Computed values

## epsilon-FeSi in P213
r2SCAN results
energy of formation: -0.28 eV per atom
observed: formation enthalpy -19 kcal/mol (298 K)

## CaCo3As8O16 in P2
r2SCAN+U results
theoretical least direct gap: 2.87 eV

## Cs16Li16Co7O28(PO4) in P1
r2SCAN+U results
remark: the magnetic order is undecided
largest atomic moment: 2.95 μB
magnetisation: 0.04 T
lead of parallel spins over the best other order: -5 meV per magnetic atom

## Li3TlGa2O6 in Pc
r2SCAN+rVV10 results
bulk modulus: 87 GPa

## B-Ta2O5, (111) facet
r2SCAN results
adsorption energy of whole H2 in r2SCAN: -0.15 eV

## Ca2ZnAs2 in Cmc21
r2SCAN+rVV10 results
energy of formation: -1.16 eV per atom

## CsTa9W4GaBi4 in Pmma
r2SCAN results
energy of formation: -0.04 eV per atom

## Cs2Pd3Se4 in Fmmm, start: r²SCAN
GW (G0W0 from r2SCAN) results
theoretical band gap: 2.05 eV

## SrBr2 in Pa-3
r2SCAN+rVV10 results
volume: 34.8 Å³ per atom
observed: SrBr2 (P4/n): volume 32.08 Å³/atom (diffraction)

## Sr2Ti6N9 in P-31m
r2SCAN results
net moment: 0.00 μB per atom

## CsCl-type LuIr, (111) facet
r2SCAN results
surface energy: 2.03 J/m²

## Zr2TaWC4 in R-3m
r2SCAN results
density: 10.53 g/cm³
energy above competing phases: 67 meV/atom
cohesive energy: 7.90 eV/atom
states at Fermi level: 0.31 per eV per atom